{"formula": "Pb2MgZn3S6", "sg": "Pm, No. 6", "xc": "PET-OMat-S (machine-learned potential)", "Hill-averaged shear modulus GH [GPa]": 20.30, "Hill-averaged Young's modulus [GPa]": 53.71, "νH": 0.323, "aggregate compressional wave velocity VP [km/s]": 4.011, "transverse acoustic velocity vT in polycrystalline form [km/s]": 2.050, "Debye characteristic temperature from elastic data [K]": 238.0}
{"formula": "GdAg2In", "sg": "P4/mmm", "case": "P4/mmm order with 67% unlike pairs", "xc": "DFT (PBEsol)", "net magnetization [μB per atom]": 1.81}
{"formula": "LaFI2", "sg": "P6_3/mmc, No. 194", "xc": "SevenNet-l3i5+D3(BJ) (machine-learned potential)", "minimum optical phonon frequency ω_min at the Γ point (imaginary modes negative) [cm-1]": 13.38}
{"formula": "HfPt2Se3Te3", "sg": "P31m, No. 157", "xc": "r2SCAN meta-GGA", "remark": "doubtful: it includes the strain energy of another functional's geometry", "formation energy from the elements [eV/atom]": -0.64}
{"formula": "infinite-layer LaNiO2", "case": "P = 15 GPa", "xc": "HSE06 hybrid DFT", "net magnetization [μB per atom]": 0.24}
{"formula": "Cu2PtNiAl4", "sg": "Fmm2, No. 42", "xc": "DFT-LDA", "average DOS within approximately ±0.4 eV of the Fermi level [states/eV per atom]": 0.242}
{"formula": "KInS2", "sg": "Pna2_1, No. 33", "case": "(100) in-plane biaxial strain of +2%", "xc": "HSE06 hybrid DFT", "calculated direct band gap [eV]": 3.009}
{"formula": "RbTe", "sg": "Pbam", "case": "+2.4% uniaxial strain along [100], other dimensions held", "xc": "DFT (PBEsol)", "remark": "without LO-TO splitting", "highest Γ-point phonon frequency [cm-1]": 158}
{"formula": "CSe2", "sg": "P4_2/mnm, No. 136", "xc": "r2SCAN+rVV10", "remark": "doubtful", "directional harmonic mean hole mass ⟨1/mh*⟩⁻¹ [m₀]": 1.570}
{"formula": "C5H4N2O2", "sg": "P2_1/m, No. 11", "case": "P = 4 GPa", "experiment": "C5H4N2O2 (P21/m) at ambient pressure: volume 10.17 Å³/atom (293 K, diffraction)", "xc": "r2SCAN+D3(BJ)", "cell volume per atom [A^3/atom]": 8.2}
{"formula": "Mg2Zn3O5", "sg": "Imm2", "case": "-4.5% biaxial strain in the (001) plane, other dimensions held", "xc": "BLYP", "remark": "doubtful", "directional harmonic mean hole mass ⟨1/mh*⟩⁻¹ [m₀]": 0.908}
{"formula": "β-MoGe2", "experiment": "MoGe2 (Pnma): volume 15.65 Å³/atom (diffraction)", "xc": "OFR2", "cell volume per atom [A^3/atom]": 14.9}
{"formula": "TiVCSi", "sg": "P-3m1, No. 164", "xc": "DFT-LDA", "average DOS within approximately ±0.2 eV of the Fermi level [states/eV per atom]": 0.447}
{"formula": "NaSe", "sg": "Cmce, No. 64", "xc": "HSE03", "calculated band gap Eg [eV]": 1.64}
{"formula": "SnGe2SiO8", "sg": "Cmmm, No. 65", "case": "uniaxially strained by +1.6% along [010], zero transverse strain", "xc": "DFT (PBEsol)", "calculated direct band gap [eV]": 1.631}
{"formula": "TaMoN2", "sg": "Pmm2, No. 25", "case": "Pmm2-ordered, unlike-pair fraction 17%", "xc": "DFT-LDA", "average DOS within approximately ±0.4 eV of the Fermi level [states/eV per atom]": 0.355}
{"formula": "GeBi2S2Te2", "sg": "Pmm2, No. 25", "case": "P = 1 GPa", "xc": "r2SCAN+SOC", "cell volume per atom [A^3/atom]": 30.1}
{"formula": "MoAsF6", "sg": "R-3, No. 148", "xc": "r2SCAN50", "calculated band gap Eg [eV]": 7.37}
{"formula": "4H-ZnS", "sg": "P6_3mc, No. 186", "experiment": "volume 19.81 Å³/atom (4-layer polytype, diffraction)", "xc": "vdW-DF-C09", "cell volume per atom [A^3/atom]": 19.8}
{"formula": "Pb2FeTaO6", "sg": "Pmm2", "case": "+2% uniaxial strain along [001]", "xc": "r2SCAN meta-GGA", "remark": "not the ground state", "maximum distance from Pb to its first-shell neighbors [Å]": 3.280}
{"formula": "orthorhombic PdSi", "xc": "PBEsol+DMFT", "maximum long-time d-shell magnetic moment in the paramagnetic phase [μB]": 0.020, "largest instantaneous d-shell magnetic moment [μB]": 0.780, "mass enhancement factor": 1.014}
{"formula": "K2CdSnCl6", "sg": "R3, No. 146", "case": "lattice fixed to that of K2CdSnBr6", "xc": "PET-OMAD-S (machine-learned potential)", "C11 [GPa]": 9.39, "C12 [GPa]": 3.44, "C13 [GPa]": -4.51, "C33 [GPa]": 12.06, "C44 [GPa]": -8.59}
{"formula": "ScNaV2O7", "sg": "C2", "xc": "PBEsol+U", "remark": "doubtful", "electron effective mass m* [m₀]": 1.77}
{"formula": "Ag2GeS2Te", "sg": "Cmc2_1, No. 36", "case": "lattice fixed to that of Ag2SnS2Te", "xc": "HSE06 hybrid DFT", "calculated direct band gap [eV]": 1.338}
{"formula": "PbMg4S3Se2", "sg": "Imm2, No. 44", "case": "lattice fixed to that of PbCd4S3Se2", "xc": "HSE06 hybrid DFT", "calculated band gap Eg [eV]": 2.36}
{"formula": "Au2SiSe3", "sg": "Cc", "xc": "DFT-LDA", "formation energy from the elements [eV/atom]": -0.04}
{"formula": "InTe2", "sg": "P-3m1, No. 164", "xc": "HSE06 hybrid DFT", "cell volume per atom [A^3/atom]": 30.0}
{"formula": "La2Nb2O7", "sg": "C2/m, No. 12", "case": "lattice fixed to that of La2Ti2O7", "xc": "PBEsol+DMFT", "maximum long-time d-shell magnetic moment in the paramagnetic phase [μB]": 0.269, "largest instantaneous d-shell magnetic moment [μB]": 1.462, "mass enhancement factor": 1.305}
{"formula": "Sc5HfCu4", "sg": "P4/mmm", "xc": "optB86b-vdW+SOC", "average DOS within approximately ±0.2 eV of the Fermi level [states/eV per atom]": 0.841}
{"formula": "CrN2", "sg": "P6_3/mmc, No. 194", "xc": "DFT (PBEsol)", "C33 [GPa]": 1212, "C44 [GPa]": 265.6, "νH": 0.210, "aggregate compressional wave velocity VP [km/s]": 10.93, "transverse acoustic velocity vT in polycrystalline form [km/s]": 6.618, "Debye characteristic temperature from elastic data [K]": 1105}
{"formula": "Pd4Ag5", "sg": "Immm", "case": "on the lattice of Pd4Cu5", "xc": "DFT (PBEsol)", "average nearest-neighbor distance ⟨dNN⟩ [Å]": 2.593, "average distance from the Ag site to its 12 nearest neighbors [Å]": 2.635}
{"formula": "K2CdPb", "sg": "Cmcm", "xc": "DFT (PBEsol)", "remark": "without LO-TO splitting", "highest Γ-point phonon frequency [cm-1]": 165}